r2SCAN meta-GGA gives Ge1 N1 V2 in P6_3/mmc a formation energy of -0.81 eV/atom. r²SCAN+rVV10 gives interstitial Fe in Cd3Se2S in Cc (remark: sensitive to the k-mesh, may include the filling of a band) a binding energy of one added Fe atom of -2.59 eV. Measurements on B1 Ba1 F2 Ga1 O3 (P63/m) find a volume of 12.54 Å³/atom (diffraction). r2SCAN meta-GGA predicts that B1 Ba1 F2 Ga1 O3 in P6_3/m has a volume of 12.4 Å³/atom. r2SCAN meta-GGA gives the scandium manganese germanide ScMn6Ge6 in P6/mmm an energy of the cheapest swap of two unlike atoms of 2.48 eV. HSE06 hybrid DFT gives magnesium hafnate in R3c a calculated least direct gap of 6.93 eV, a density of 7.32 g/cm³ and an energy above competing phases of 29 meV/atom. HSEsol gives Ag8 Br1 In8 Se8 Te7 in C2 a calculated band gap of 0.00 eV. r²SCAN+rVV10 gives Zr3N2 in Fddd a shear modulus of 96 GPa and a Young's modulus of 248 GPa. the study of a defect (r²SCAN, against HSE06's band edges) predicts that interstitial Co in HgGa4Sb4Te in R3m has a defect's formation energy in mid-gap, under the growth that favours it of 1.98 eV and an interstitial's formation energy in mid-gap, from its element of 1.41 eV. optB88-vdW gives tungsten sulfide selenide in P-3m1 a calculated excess of a free layer's least direct gap over its band gap of 0.00 eV, a depth of a free layer's highest filled level below the vacuum's of 5.702 eV, a step in the vacuum level across a free layer of 0.72 eV, a calculated excess of a free layer's band gap over the crystal's of 0.81 eV and a net moment of a free layer of 0 μB per nm². HSE06 hybrid DFT gives Mg3NiO4 in Pm-3m a calculated least direct gap of 5.49 eV. rev-vdW-DF2 predicts that Bi1 Sb2 Te4 in R-3m has a barrier to sliding of 8.93 meV/Å² and a barrier to sliding, at the harder gap if there are two of 8.93 meV/Å². r²SCAN, with faces that a learned potential relaxed and DFT didn't predicts that TaAu5 intermetallic in P4/mmm (face: (0 0 1)) has a formation energy of a 5 nm particle, from slabs that a learned potential relaxed and DFT didn't of 0.194 eV per atom. Experiment gives Cd0.2Zn0.8Se (alloy, zincblende, F-43m) a band gap of 2.37 eV (film, 300 K, spectroscopic ellipsometry). DD-RSH-CAM with spin-orbit coupling gives ordered Cd0.2Zn0.8Se in I-4m2 a calculated band gap of 2.62 eV. r²SCAN+rVV10 predicts that the zirconium oxide Zr3O2 in R-3m has a magnetic moment of 0.00 μB/atom. RPBE predicts that the (001) surface of Rh3SnB in P4/mbm has an adsorption energy of H by RPBE of -0.259 eV. r²SCAN+rVV10 gives the (010) facet of yttrium rhenium boride YReB4 in Pbam a work function of 4.25 eV. r2SCAN meta-GGA gives Hf2ZrSb in I-4 a density of 10.49 g/cm³, an energy above competing phases of -4 meV/atom, a cohesive energy of 5.74 eV/atom and a states at Fermi level of 0.55 per eV per atom. DD-r²SCANH with spin-orbit coupling gives ordered Ga0.5Al0.5P in P-4m2 an excess of the least direct gap over the band gap by DD-r2SCANH of 0.08 eV. r2SCAN meta-GGA predicts that a neutral Ga vacancy in Y2GaSe in Cmcm has a change of the net moment by a vacancy of 0.00 μB. BEEF-vdW, on RPBE's structures predicts that the (100) facet of filled skutterudite NdFe4P12 has an adsorption energy of H by BEEF-vdW of -0.49 eV, an adsorption energy of CO by BEEF-vdW of -1.64 eV and an adsorption energy of H less that of CO by BEEF-vdW of 1.16 eV. HSE06 hybrid DFT predicts that the copper magnesium indium telluride CuMgInTe3 in Cm has a calculated band gap of 1.36 eV. r2SCAN meta-GGA gives the titanium niobium carbide Ti2Nb2C3 in R-3m a density of 6.26 g/cm³, a cohesive energy of 7.17 eV/atom and a states at Fermi level of 0.314 per eV per atom. PBE0 gives SrCa3Ti8F40 in Cm a calculated band gap of 7.30 eV. HSE06, as a correction to r²SCAN+rVV10 predicts that the (010) facet of gadolinium mercury oxide Gd2HgO4 in C2/m (atoms: as cut) has an ionisation energy by HSE06 of 5.46 eV and an electron affinity by HSE06 of 1.75 eV.